When calcite-type VBO3 (R-3c, no. 167) is calculated with SevenNet-0 (machine-learned potential), the mean atomic volume is 9.4 Å3/atom. When it is measured, the volume is 8.64 Å³/atom (diffraction).